First-principles data

| compound | symmetry | case | functional | remark | result | lab value |
|---|---|---|---|---|---|---|
| Ag7BeCdIn23As16Se16 | P1 | - | HSEsol | - | cell volume per atom 27 Å³ per atom | - |
| Y3TaO7 | C2221 | - | DFT-r2SCAN | - | cell volume per atom 13 Å³ per atom | volume = 13.17 Å³/atom (diffraction) |
| BiGaS3 | No. 164 | - | r2SCAN+rVV10 | - | density 5.13 g/cm³; E_hull (compound itself excluded from the hull) 101 meV atom⁻¹; cohesive energy of the solid 3.50 eV/atom | - |
| LaBN2(02-21) | No. 167 | - | r2SCAN+rVV10 | - | specific surface energy 1.6 J/m^2 | - |
| MgAl2GeN4(111) | No. 121 | - | DFT-r2SCAN | may be polar | specific surface energy 2.6 J/m^2 | - |
| Mg9S8Cl14 | P-1 | - | DFT-r2SCAN | - | net magnetization 0.0 μB per atom | - |
| TiSi6(BH4)4F24 | No. 23 | - | r2SCAN+rVV10 | - | net magnetization 0.0 μB per atom | - |
| Sr3Cu2Mo4O16(001) | No. 2 | on: cation | r2SCAN+U | - | CO adsorption energy at a metal or metalloid cation site -1.21 eV; H2O adsorption energy at a metal or metalloid cation site -0.77 eV; ΔΔE_ads(CO − H2O) at a metal/metalloid ion site -0.44 eV | - |
| Au2InGaAlSn | No. 115 | - | DFT-r2SCAN | - | bulk modulus 83 GPa | - |
| LiTeOF5 | No. 2 | - | DFT-r2SCAN | - | formation energy from the elements -2.2 eV/atom | - |
| theta-Al2O3 | No. 12 | - | G₀W₀@r2SCAN | - | calculated lowest direct G₀W₀ quasiparticle gap including SOC 8.44 eV; calculated E_g,dir − E_g (G0W0+SOC) 0.37 eV | - |
| Y14H3O14F11 | No. 146 | - | DFT-HSE06 | - | calculated electronic band gap 5.8 eV | - |